Calculated properties

DFT-PBEsol run on hcp Co [P6_3/mmc, #194] finished: lattice constant a = 2.452 Å, lattice constant c = 3.961 Å, density = 9.489 g/cm³, mean distance to the nearest neighbour = 2.435 Å; vs measured: a = 2.51, c = 4.07 Å (hcp), density = 8.9 g/cm³ (α, hcp, 293 K)
DFT-r2SCAN run on Cu2Ge [Fm-3m, #225] finished: lattice constant a = 5.623 Å, density = 7.463 g/cm³, mean distance to the nearest neighbour = 2.435 Å, shortest distance from Cu to another atom = 2.435 Å
DFT-r2SCAN run on V3B2 [P4/mbm, #127], +1.6% equibiaxial strain in (001) finished: lattice constant a = 5.797 Å, lattice constant c = 2.980 Å, density = 5.784 g/cm³, mean distance to the nearest neighbour = 2.105 Å, shortest distance from B to its first shell of neighbours = 1.810 Å, longest distance from B to its first shell of neighbours = 1.810 Å; vs measured: unstrained V3B2 (D5a, tetragonal, P4/mbm): a = 5.745, c = 3.032 Å; unstrained V3B2 (P4/mbm): density = 5.83 g/cm³ (X-ray)
DFT-r2SCAN run on ε-Bi2O3, +1% [100] uniaxial strain finished: lattice constant a = 5.135 Å, lattice constant b = 12.68 Å, lattice constant c = 5.595 Å, density = 8.498 g/cm³, mean distance to the nearest neighbour = 2.118 Å, shortest distance from Bi to its first shell of neighbours = 2.100 Å; vs measured: Bi2O3 (Pccn): a = 4.955, b = 12.73, c = 5.585 Å (293 K, diffraction, on the paper's own axes); unstrained Bi2O3 (α (bismite), P21/c): density = 9.371 g/cm³ (298 K, X-ray density)
DFT-r2SCAN run on Ir4Ni2Pd3 [Immm, #71] finished: lattice constant a = 3.764 Å, lattice constant b = 8.002 Å, lattice constant c = 8.166 Å, density = 16.28 g/cm³, mean distance to the nearest neighbour = 2.616 Å
DFT-r2SCAN run on Ba2Cu2AsSbF2 [P4mm, #99] finished: lattice constant a = 4.326 Å, lattice constant c = 9.262 Å, density = 6.096 g/cm³, mean distance to the nearest neighbour = 2.564 Å
DFT-r2SCAN run on Zr3Co2Cu [P4/mmm, #123], +0.5% equibiaxial strain in (001) finished: lattice constant a = 3.216 Å, lattice constant c = 9.488 Å, density = 7.703 g/cm³, mean distance to the nearest neighbour = 2.758 Å, shortest distance from Co to its first shell of neighbours = 2.743 Å, longest distance from Co to its first shell of neighbours = 3.216 Å
DFT-PBEsol run on BeHgZn2S4 [R3m, #160] finished: lattice constant a = 3.764 Å, lattice constant c = 37.77 Å, density = 5.037 g/cm³, mean distance to the nearest neighbour = 2.256 Å
DFT-PBEsol run on Pt3Pd4Cu [I4/mmm], at 15 GPa finished: lattice constant a = 3.785 Å, lattice constant c = 15.14 Å, density = 16.45 g/cm³, mean distance to the nearest neighbour = 2.645 Å, mean distance from the Pd site to its 12 nearest neighbours = 2.677 Å
DFT-PBEsol run on BaTiSe3 [P3m1, #156] finished: lattice constant a = 4.523 Å, lattice constant c = 7.372 Å, density = 5.367 g/cm³, mean distance to the nearest neighbour = 2.694 Å
DFT-r2SCAN run on Ti2TaV3C4 [P-3m1] finished: lattice constant a = 3.044 Å, lattice constant c = 14.50 Å, density = 6.817 g/cm³, mean distance to the nearest neighbour = 2.064 Å, shortest distance from Ta to its first shell of neighbours = 2.227 Å, longest distance from Ta to its first shell of neighbours = 2.227 Å
DFT-HSE06 run on RbLi2BrCl2 [Immm, #71], +0.8% [010] uniaxial strain finished: lattice constant a = 4.216 Å, lattice constant b = 5.453 Å, lattice constant c = 13.00 Å, density = 2.779 g/cm³, mean distance to the nearest neighbour = 2.610 Å, shortest distance from Rb to its first shell of neighbours = 3.446 Å
DFT-r2SCAN run on CoPt5 [C2/m, #12], P = 16 GPa finished: lattice constant a = 8.971 Å, lattice constant b = 2.698 Å, lattice constant c = 7.646 Å, density = 20.50 g/cm³, mean distance to the nearest neighbour = 2.651 Å, mean distance from the Co site to its 12 nearest neighbours = 2.667 Å
DFT-HSE06 run on BaVAsO6 [P312] finished: lattice constant a = 4.972 Å, lattice constant c = 5.742 Å, density = 4.852 g/cm³, mean distance to the nearest neighbour = 1.930 Å
DFT-PBEsol run on Fe2PtNiN [P4/mmm, #123], P = 10 GPa finished: lattice constant a = 3.746 Å, lattice constant c = 3.740 Å, density = 12.01 g/cm³, mean distance to the nearest neighbour = 2.026 Å, shortest distance from N to its first shell of neighbours = 1.870 Å, longest distance from N to its first shell of neighbours = 1.873 Å
DFT-PBEsol run on CaMn2P2 [I4/mmm], no spin finished: lattice constant a = 3.837 Å, lattice constant c = 9.720 Å, density = 4.918 g/cm³, mean distance to the nearest neighbour = 2.372 Å
r²SCAN+D3(BJ) run on NbI5 [P-1, #2], P = 6 GPa finished: lattice constant a = 6.548 Å, lattice constant b = 7.128 Å, lattice constant c = 9.696 Å, density = 6.427 g/cm³, mean distance to the nearest neighbour = 2.675 Å, shortest distance from Nb to its first shell of neighbours = 2.613 Å; vs measured: NbI5 (P-1): a = 7.591, b = 10.322, c = 6.977 Å (X-ray diffraction, on the paper's own axes); NbI5 (phase not stated) at ambient pressure: density = 5.11 g/cm³
DFT-HSE06 run on Hg2Zn4S3Se3 [P3m1, #156] finished: lattice constant a = 4.047 Å, lattice constant c = 19.89 Å, density = 5.862 g/cm³, mean distance to the nearest neighbour = 2.415 Å
DFT-PBEsol run on WCo2Ni [I4/mmm, #139], P = 5 GPa finished: lattice constant a = 4.089 Å, lattice constant c = 5.378 Å, density = 13.31 g/cm³, mean distance to the nearest neighbour = 2.447 Å, mean distance from the Ni site to its 14 nearest neighbours = 2.608 Å
rVV10 run on C17H13F3O5S [P-1], at 0.5 GPa (remark: doubtful) finished: lattice constant a = 8.059 Å
DFT-r2SCAN run on Mn5Co [Pmmm, #47] finished: lattice constant a = 2.411 Å, lattice constant b = 3.859 Å, lattice constant c = 6.705 Å, density = 8.883 g/cm³, mean distance to the nearest neighbour = 2.289 Å
DFT-r2SCAN run on Sc4RhCu2Ga [R-3m, #166] finished: lattice constant a = 4.613 Å, lattice constant c = 22.66 Å, density = 5.723 g/cm³, mean distance to the nearest neighbour = 2.783 Å
DFT-r2SCAN run on InGaAsSb [P4/mmm, #123] finished: lattice constant a = 4.025 Å, lattice constant c = 5.838 Å, density = 6.694 g/cm³, mean distance to the nearest neighbour = 2.846 Å
DFT-HSE06 run on CrGeF4 [C2/c], at 3 GPa finished: lattice constant a = 7.247 Å, lattice constant b = 11.04 Å, lattice constant c = 5.316 Å, density = 4.072 g/cm³, mean distance to the nearest neighbour = 1.974 Å, mean distance from the Cr site to its 6 nearest neighbours = 2.117 Å